AlSc2N3 (C2/m, #12), +0.75% shear, axes [010] and [100] by DD-r2SCANH → calculated smallest direct gap 2.552 eV
InPS4 (I-4, #82) by SCAN → calculated smallest direct gap 2.957 eV; vs observed: band gap 3.44 eV
NaGaO2 (I-42d), -3% biaxial strain in the (100) plane by RS-DDH → calculated smallest direct gap 6.031 eV
magnesite (MgCO3) (R-3c), +0.75% biaxial strain in the (0001) plane by HSE06@PBE → calculated smallest direct gap 7.662 eV
SnHgCu2S4 (I-42m, #121) by hybrid DFT (HSE06) → calculated smallest direct gap 0.809 eV; vs observed: band gap 0.9 eV (powder, diffuse reflectance)
TiGeO4 (I-4m2, #119), +2% biaxial strain in (001), no Poisson relaxation by M06 → calculated smallest direct gap 4.681 eV
InHg2KSe4 (I222, #23) by sX-LDA → calculated smallest direct gap 1.713 eV
Cd2BaO3 (P-3m1, #164), fixed SrCd2O3 cell by DFT-PBEsol → calculated smallest direct gap 1.235 eV
SnGeSi3 (R3m) by HISS → calculated smallest direct gap 0.571 eV
Zn3CdSe3Te (R3m, #160) by HSE12 → calculated smallest direct gap 1.804 eV
CdMgSSe (P3m1, #156), ε_biax = +3% in the (0001) plane by GW (G0W0@r2SCAN) → calculated smallest direct gap 2.588 eV
InGa4PAs4 (R3m) by MGGAC → calculated smallest direct gap 1.358 eV